First-principles data

Formula; Space group; Case; Theory; Remark; Result; experiment
rhombohedral GaAlSb2; R3m, rhombohedral; Cd-on-Ga substitution (Cd_Ga), 1 in 7; TPSS; -; "calculated widest band gap in the vicinity of the Fermi level 0.371 eV; calculated HOMO-LUMO energy gap ΔE_HL 0.000 eV"; -
ε-InSe; P-6m2; Bi substituting for Se (site 2 of 2), 1 in 16; rVV10; doubtful: it includes the strain energy of another functional's geometry; ΔE_sub 1.85 eV; -
rhombohedral Co3PtSi4; R3, rhombohedral; -; GFN1-xTB (tight binding); -; atomic volume 12.6 Å³ per atom; -
cubic strontium titanium trioxide; Pm-3m, cubic; La-on-Sr substitution (La_Sr), 25% La; DFT (LDA); doubtful; "M_tot per cell 0.003 μ_B; maximum local spin moment 0.000 μ_B"; -
trigonal In2AlNP2; P3m1, trigonal; -; DFT-PBEsol; -; atomic volume 20.3 Å³ per atom; -
tetragonal hafnium(IV) oxide; -; Cu-on-Hf substitution (Cu_Hf), 1 in 8; DFT-PBEsol; -; "lattice constant a 3.561 angstrom; unit cell dimension c 5.035 angstrom; average of the 8 shortest interatomic distances from the doping site 2.220 angstrom; atomic volume change ΔΩ/Ω_0 -1.373 %"; -
Au3CuSn4; P-3m1; -; MACE-MPA-0 (machine-learned potential); -; atomic volume 22.7 Å³ per atom; -
chalcopyrite silver selenogallate (110) surface; -; 8.4 Å film; PBE0@PBE; -; E_vac − E_CBM 3.67 eV; -
triclinic TlInAl2Br8; P-1, triclinic; sheet, 1 layer; rev-vdW-DF2; -; enthalpy of formation -1.10 eV atom⁻¹; -
monoclinic Al3PAs2; Cm, monoclinic; neutral vacancy on the As sublattice (V_As) (site 3 of 4), 36-atom cell, from the pure elements; DFT-PBE; -; formation enthalpy 3.95 eV; -
orthorhombic Bi2O2IBr; Pmn21, orthorhombic; -; DFT-PBEsol; -; "longitudinal sound speed in the polycrystalline material 2.686 km s⁻¹; S-wave velocity of the polycrystalline material 1.474 km s⁻¹; Debye temperature (elastic) 171.3 K"; -
trigonal Al2AsSb; P3m1, trigonal; -; MACE-MPA-0+D3(BJ) (machine-learned potential); -; enthalpy of formation -0.22 eV atom⁻¹; -
orthorhombic InGa3Sb3As; Amm2, orthorhombic; -; DFT-PBE; -; average distance from As to its 4 nearest neighbors 2.609 angstrom; -
Pd; Fm-3m; -; DFT-PBE; -; "lattice constant a 3.941 angstrom; ρ 11.55 g/cm³; average nearest-neighbor distance 2.786 angstrom; minimum interatomic distance 2.786 angstrom"; a = 3.88 Å, density 12.02 g/cm³ (wrought metal)
rhombohedral ReSTe; R3m, rhombohedral; sheet, 1 layer; rev-vdW-DF2; -; enthalpy of formation 0.06 eV atom⁻¹; -
1T-titanium(IV) telluride; -; sheet, 4 layers; r2SCAN+D3(BJ)-ATM; -; cleavage energy E_cl 0.36 J/m²; -
MgZnO2; P-4m2; neutral H interstitial, 32-atom cell; DFT-PBEsol; -; "calculated widest band gap in the vicinity of the Fermi level 1.805 eV; calculated HOMO-LUMO energy gap ΔE_HL 0.000 eV"; Mg0.5Zn0.5O (alloy): band gap 4.5 eV (film)
tetragonal ScGaAlN3 (110) surface; I4mm, tetragonal; 8.6 Å film; DFT-PBEsol; -; γ_surf 1.04 J/m²; -
tetragonal MgPbTi2O6; I4mm, tetragonal; -; DFT-PBEsol; -; "maximum zone-centre vibrational frequency of the computational cell 836.4 cm⁻¹; harmonic mean of the directional hole effective masses 0.739 mₑ"; -
Ga2AlInS6; R3; -; DFT-PBEsol; -; "longitudinal sound speed in the polycrystalline material 5.721 km s⁻¹; S-wave velocity of the polycrystalline material 2.866 km s⁻¹; Debye temperature (elastic) 360.9 K"; -
CdI2-type hafnium(IV) sulfide; -; sheet, 2 layers; DFT (LDA); -; calculated band gap 0.89 eV; bulk HfS2 (P-3m1): band gap 1.96 eV (indirect)
orthorhombic cadmium monoantimonide; Pbca, orthorhombic; -; DFT-PBEsol; -; atomic volume 28.4 Å³ per atom; volume 28.46 Å³/atom (diffraction)
Janus SnSSe; -; sheet, 3 layers; HSE06@PBE; doubtful; E_vac − E_CBM 4.84 eV; -
monoclinic Si5C2Ge3; Cm, monoclinic; neutral vacancy on the Ge sublattice (V_Ge) (site 2 of 3), 30-atom cell, from the pure elements; optB88-vdW; doubtful: it includes the strain energy of another functional's geometry; formation enthalpy 1.23 eV; -